Q: What does r2SCAN+rVV10 give for the (0001) surface of MoS2 (P63/mmc) (ending in S over Mo, from the bulk band edges)?
A: The ionization potential is 5.73 eV.
Experimentally, MoS2 (2H monolayer, P63/mmc) has an ionisation energy of 6.02 eV (monolayer, UPS).

Task: estimate the HSE06 result for the C_O–Cl_O complex in monoclinic zirconia (#14) (remark: a level of C_O–Cl_O may be missing).
Answer: metastable transition level ε(+/2+) measured from the VBM 2.84 eV, metastable transition level ε(+/2+) measured down from the CBM 2.36 eV, metastable transition level ε(0/+) measured from the VBM 3.00 eV, metastable transition level ε(0/+) measured down from the CBM 2.21 eV, metastable transition level ε(-/0) measured from the VBM 2.65 eV and metastable transition level ε(-/0) measured down from the CBM 2.56 eV

Task: estimate the r²SCAN result for the (001) surface of Ca2Ag3Au (Cm) (ending in CaAg over Ag).
Answer: work function Φ 3.16 eV

Q: What does HSE06 give for the (010) surface of Sb4Se3S3 (Pmc21) (ending in S over Sb, S, Se and Sb, from the bulk band edges)?
A: The ionization potential is 6.37 eV.

Q: What does r²SCAN give for the V_Pt[0] defect in sperrylite (platinum diarsenide) (Pt-rich)?
A: The energy of formation with atoms fixed at their unrelaxed positions is 5.32 eV and the variation of the total magnetic moment is 0.0 μB.

Q: What does r²SCAN give for the random-alloy phase of YMg₁₋ₓZnₓ (x = 0.267) (#221)?
A: The mixing energy is 15.8 meV per atom, the mixing enthalpy interaction parameter is 0.162 eV per shared site, the D_calc is 3.92 g/cm^3 and the relative excess volume V^E/V_Vegard is -0.3 %.

Q: What does r2SCAN+rVV10 give for the (010) surface of orthorhombic cesium lead bromide (top layer a half layer of Pb, then Br)?
A: The specific surface energy is 0.31 J/m^2.

Task: estimate the r2SCAN+rVV10 with HSE06 band edges result for the Sn_As defect in Ca₅Sn₂As₆ (#55) (site 4g at 0.13 0.8 0).
Answer: transition level ε(-/0) measured from the VBM 0.01 eV and transition level ε(-/0) measured down from the CBM 0.79 eV

Q: What does r2SCAN with HSE06 band edges give for the F_O defect in ZnMo₂O₇ (#4) (site 2a at 0.25 0.79 0.41)?
A: The E_ZPL (hole capture, initial charge 0) is 3.51 eV, the Franck-Condon shift dFC for capture of a hole by a center of charge 0 is 0.79 eV, the avg. phonon energy (h⁺ capture at q = 0) is 89 meV, the S (Huang–Rhys, lower bound) for h⁺ capture at q = 0 is 8.8, the classical activation energy for non-radiative capture of a hole by the defect with charge 0 is 2.36 eV and the peak photon energy emitted if hole capture by the 0 charge state is radiative is 2.73 eV.

Task: estimate the PBE0 result for the La_Zr–N_O complex in zircon-type ZrSiO₄ (remark: La_Zr–N_O(+3) may not be converged; the host may rearrange around La_Zr–N_O(+3); the host may rearrange around N_O(+4)).
Answer: binding energy Eb (positive = bound) for (La_Zr–N_O)[3+] from La_Zr[-] + N_O[4+] 1.25 eV

Task: estimate the r²SCAN result for the random-alloy phase of HfₓTi₁₋ₓO₂ (x = 0.75) (#14).
Answer: mixing energy 18.3 meV per atom, mixing enthalpy interaction parameter 0.293 eV per shared site, D_calc 8.84 g/cm^3 and relative excess volume V^E/V_Vegard 0.7 %

Q: What does r2SCAN with HSE06 band edges give for the N_O defect in Sr₄Zr₃TiO₁₂ (#2) (site 2i at 0.24 0.73 0.53)?
A: The transition level ε(2+/3+) measured from the VBM is 1.80 eV and the transition level ε(2+/3+) measured down from the CBM is 2.44 eV.

Task: estimate the r2SCAN+U result for the random-alloy phase of NiₓCa₁₋ₓNb₂O₆ (x = 0.083) (#60).
Answer: mixing energy 5.5 meV per atom, mixing enthalpy interaction parameter 0.651 eV per shared site, spin magnetisation per atom 0.02 μB per atom, D_calc 4.77 g/cm^3 and relative excess volume V^E/V_Vegard 0.4 %

Q: What does r2SCAN with HSE06 band edges give for the Al_Si defect in MgSiAsP (#24) (in the growth that favours it most)?
A: The defect formation energy of the +1 charge state for EF at the valence band edge is 1.63 eV, the defect formation energy of the 0 charge state for EF at the valence band edge is 1.50 eV and the defect formation energy of the -1 charge state for EF at the valence band edge is 1.54 eV.

Task: estimate the PBE0 result for the Ca_Al–Mg_Al complex in α-alumina (#167) (remark: the host may rearrange around Ca_Al–Mg_Al(+2); the host may rearrange around Ca_Al–Mg_Al(+1)).
Answer: transition level ε(+/2+) measured from the VBM 0.61 eV

Q: What does r2SCAN+U give for the (001) surface of CuFeO(PO₄) (#62) (top layer 2 O, then Fe)?
A: The specific surface energy is 0.70 J/m^2.